At the isotropic Eliashberg theory in PBEsol level, orthorhombic Sr2Ag5Al5 [Pmmm] shows a superconducting temperature by isotropic Eliashberg theory of 0.3 K.
At the isotropic Eliashberg theory in r²SCAN level, Mg2Zr4O [C2/m] shows a superconducting temperature by isotropic Eliashberg theory of 1.9 K.
At the isotropic Eliashberg theory in r²SCAN level, orthorhombic SrCaZn3 [Cmcm] (spin-orbit: if heavy) shows a superconducting temperature by isotropic Eliashberg theory of 1.2 K.
At the isotropic Eliashberg theory in PBEsol level, Hf3Os [I-42m] shows a superconducting temperature by isotropic Eliashberg theory of 7.5 K.
According to isotropic Eliashberg theory in r²SCAN, cubic Sc2RhAl [Fm-3m] (spin-orbit: if heavy) has a superconducting temperature by isotropic Eliashberg theory of 0.1 K.
According to isotropic Eliashberg theory in r²SCAN, orthorhombic Sr3In2Ge [Cmcm] has a superconducting temperature by isotropic Eliashberg theory of 0.0 K.
At the isotropic Eliashberg theory in PBEsol level, orthorhombic ScZr2N3 [Immm] shows a superconducting temperature by isotropic Eliashberg theory of 2.0 K.
According to isotropic Eliashberg theory in r²SCAN, orthorhombic ErNiRu [Imma] has a superconducting temperature by isotropic Eliashberg theory of 0.6 K.
At the isotropic Eliashberg theory in r²SCAN level, tetragonal BaNb5O8 [P4/m] shows a superconducting temperature by isotropic Eliashberg theory of 0.3 K.
At the isotropic Eliashberg theory in r²SCAN level, Ti3CuO [Cmcm] shows a superconducting temperature by isotropic Eliashberg theory of 2.3 K.
According to isotropic Eliashberg theory in PBEsol, orthorhombic Nd2Zn2Ga3 [Cmcm] has a superconducting temperature by isotropic Eliashberg theory of 0.3 K.
According to isotropic Eliashberg theory in r²SCAN, tetragonal ScZr4N5 [I4/m] has a superconducting temperature by isotropic Eliashberg theory of 7.6 K.
At the isotropic Eliashberg theory in PBEsol level, Nb4SiC2 [Cmcm] shows a superconducting temperature by isotropic Eliashberg theory of 0.4 K.
At the isotropic Eliashberg theory in r²SCAN level, tetragonal Pt2CuAl [P4/mmm] shows a superconducting temperature by isotropic Eliashberg theory of 0.0 K.
According to isotropic Eliashberg theory in r²SCAN, monoclinic Zr3ON [C2/m] (spin-orbit: if heavy) has a superconducting temperature by isotropic Eliashberg theory of 4.4 K.
Experimentally, BaSi2 (P-3m1) has a superconducting temperature of 6.8 K (at the onset, from the electrical resistivity). At the isotropic Eliashberg theory in PBEsol level, trigonal BaSi2 [P-3m1] shows a superconducting temperature by isotropic Eliashberg theory of 0.4 K.
At the isotropic Eliashberg theory in PBEsol level, monoclinic TiNb5C5 [C2/m] shows a superconducting temperature by isotropic Eliashberg theory of 0.6 K.
According to isotropic Eliashberg theory in r²SCAN, orthorhombic Hf4ZnN2 [Cmcm] has a superconducting temperature by isotropic Eliashberg theory of 0.0 K.
According to isotropic Eliashberg theory in r²SCAN, Ta7Ni6 [R-3m] has a superconducting temperature by isotropic Eliashberg theory of 0.9 K.
According to isotropic Eliashberg theory in r²SCAN, monoclinic Hf8C3N2 [C2/m] has a superconducting temperature by isotropic Eliashberg theory of 0.1 K.
According to isotropic Eliashberg theory in r²SCAN, Ca3Ga4 [Immm] has a superconducting temperature by isotropic Eliashberg theory of 0.4 K.
As measured, La3Ni2B2N3 (I4/mmm) has a superconducting temperature of 12 K. According to isotropic Eliashberg theory in r²SCAN, tetragonal La3Ni2B2N3 [I4/mmm] has a superconducting temperature by isotropic Eliashberg theory of 1.4 K.
At the isotropic Eliashberg theory in r²SCAN level, AcIr3Ga2 [P6/mmm] shows a superconducting temperature by isotropic Eliashberg theory of 3.7 K.
At the isotropic Eliashberg theory in r²SCAN level, Ti4SiN3 [P63/mmc] shows a superconducting temperature by isotropic Eliashberg theory of 6.7 K.